DFT results

Ba₄SiP₄ (space group P4̄3n) / r2SCAN+rVV10 / volume: 30.7 Å³ per atom
SnCd₂Se₄ (space group I4̄) / r2SCAN+rVV10 / volume: 28.2 Å³ per atom
Y5CuS4 (space group C2/m) / HSE06 / volume: 21.4 Å³ per atom
olivine-type Al₂MgS₄ / r2SCAN+rVV10 / volume: 19.0 Å³ per atom; vs experiment: volume 19.10 Å³/atom (diffraction)
BiSb (space group R3m) / r2SCAN+rVV10 / volume: 33.2 Å³ per atom
Ca₄SiAs (space group I4mm) / r2SCAN+rVV10 / volume: 27.3 Å³ per atom
Heusler GaFeCo₂ / r2SCAN / volume: 11.4 Å³ per atom; vs experiment: volume 11.80 Å³/atom (diffraction)
Th₃N₄ (space group R3̄m) / r2SCAN / volume: 17.0 Å³ per atom; vs experiment: volume 16.96 Å³/atom (diffraction)
Mo₆Ta₅Hf (space group Immm) / r2SCAN+rVV10 / volume: 16.7 Å³ per atom
Ba3SrTa2O9 (space group P63/mmc) / HSE06 / volume: 16.6 Å³ per atom; vs experiment: volume 16.34 Å³/atom (diffraction)
RhPtTe₃ (space group R3̄m) / r2SCAN+rVV10 / volume: 23.6 Å³ per atom
GaZnCuSe₃ (space group Cm) / r2SCAN / volume: 22.1 Å³ per atom
Tl3TaSe4 (space group I-43m) / HSEsol / volume: 30.1 Å³ per atom
SiO₂ (space group P2₁2₁2₁) / r2SCAN / volume: 15.0 Å³ per atom; vs experiment: SiO2 (P3221): volume 12.56 Å³/atom (diffraction)
Nb₂FeBa₃O₉ (space group P3̄m1) / r2SCAN+U / volume: 13.9 Å³ per atom
MoNbTe₄ (space group P6̄m2) / rev-vdW-DF2 / volume: 25.8 Å³ per atom
Co5Al8 (space group I-43m) / r2SCAN / volume: 12.6 Å³ per atom
InSe (space group P6₃mc) / r2SCAN+rVV10 / volume: 29.5 Å³ per atom
Sc₃Sb₂Se (space group Immm) / r2SCAN+rVV10 / volume: 23.5 Å³ per atom
PTeSe₃ (space group P2₁/m) / r2SCAN+rVV10 / volume: 26.2 Å³ per atom
Ba2CdTeO6 (space group R-3) / r2SCAN / volume: 14.7 Å³ per atom
Y8C3N (space group R-3m) / rev-vdW-DF2 / volume: 22.0 Å³ per atom
SrTeO₃ (space group P2₁/c) / HSE06 / volume: 17.4 Å³ per atom; vs experiment: SrTeO3 (C2): volume 17.89 Å³/atom (295 K, diffraction)
PtS (space group P42/m) / r2SCAN / volume: 17.2 Å³ per atom; vs experiment: PtS (P42/mmc): volume 18.36 Å³/atom (diffraction)
Sr3Ge4O12 (space group Im-3m) / r2SCAN / volume: 11.4 Å³ per atom
ZrCdN₂ (space group P3m1) / r2SCAN / volume: 13.9 Å³ per atom
Sr₆CdZrB₆O₁₈ (space group R3̄) / r2SCAN / volume: 12.6 Å³ per atom
Cr₄SiSe₈ (space group F4̄3m) / r2SCAN+U / volume: 22.0 Å³ per atom
Ca3Zn2P4 (space group C2/m) / r2SCAN / volume: 20.3 Å³ per atom
Y2MgPd2 (space group P4/mbm) / r2SCAN / volume: 22.2 Å³ per atom
AlGdO₃ perovskite (space group Pnma) / r2SCAN / volume: 10.3 Å³ per atom; vs experiment: volume 10.38 Å³/atom (295 K, diffraction)
IrSc₃Si₃ (space group C2/m) / r2SCAN / volume: 17.4 Å³ per atom